Simulation summary

| compound | symmetry | system | theory | remark | result | experiment |
|---|---|---|---|---|---|---|
| ilmenite-type ZnSnO₃ | R3̄ | - | HSE06@PBE | - | calculated direct band gap 3.087 eV | band gap 3.7 eV (powder, optical absorption) |
| rutile HfO₂ | P4₂/mnm | - | MACE-MPA-0 (machine-learned potential) | - | lowest optical-branch frequency at the BZ center (negative for an imaginary mode) 96.40 1/cm | - |
| BiSbI₆ | - | isolated sheet | PBEsol | without LO-TO splitting | highest-frequency Γ mode without LO–TO splitting 167 1/cm | - |
| TiO₂ | P3₂21 | under uniaxial strain of +1.6% in the [11̄00] direction | GLLB-SC | - | electron effective mass 1.42 m0 | unstrained TiO2 (anatase, I41/amd): electron mass 1 m_e (single crystal) |
| AlN | P6̄m2 | - | r2SCAN | - | calculated direct band gap 2.264 eV | AlN (F-43m): smallest direct gap 5.93 eV (film, spectroscopic ellipsometry) |
| Zr2Ta5C7 | C2/m | -0.8% uniaxial strain along [001] | MACE-MPA-0 (machine-learned potential) | - | elastic strain energy 1.365 meV per atom; uniaxial normal stress (compression negative) -4.727 GPa | - |
| Nb₂S₃Se | P3m1 | - | revTPSS | - | near-Fermi-level density of states (DOS, window half-width ≈ 0.2 eV) 0.868 states/eV per atom | - |
| YGa₂Al₃N₆ | P3m1 | - | PET-OMat-S (machine-learned potential) | doubtful: the cell is unstable against strain in DFT | compression modulus 157 GPa | - |
| TaNbAsP | Imm2 | -0.75% (001) biaxial strain | MACE-MPA-0 (machine-learned potential) | - | V/N 16.4 Å3/atom | - |
| TiMoRu₆ | P6̄m2 | +1.6% (112̄0) biaxial strain | LDA (VWN) | - | near-Fermi-level density of states (DOS, window half-width ≈ 0.2 eV) 1.271 states/eV per atom | - |
| Cu₂InGaO₄ | P6̄m2 | under uniaxial strain of +0.75% in the [0001] direction | SevenNet-l3i5+D3(BJ) (machine-learned potential) | - | V/N 12.5 Å3/atom | - |
| C15 ZrMo₂ | - | +1.6% biaxial strain parallel to (001), zero out-of-plane strain | EAM (force field) | - | lowest optical-branch frequency at the BZ center (negative for an imaginary mode) 120.0 1/cm | - |
| Ag₃CuCl₄ | R3̄m | - | GFN1-xTB (tight binding) | doubtful | hole eff. mass (directional harmonic avg.) 5.406 m0 | - |
| TaMo₂CN₂ | Cm | - | PET-OMat-S (machine-learned potential) | - | lowest optical-branch frequency at the BZ center (negative for an imaginary mode) 194.7 1/cm | - |
| HfGeTe₄ | Cmc2₁ | - | PBE | - | electron effective mass 0.36 m0 | - |
| MgSO₄ | I4̄ | - | TPSS | - | V/N 18.0 Å3/atom | MgSO4 (Pnma): volume 11.35 Å³/atom (293 K, diffraction) |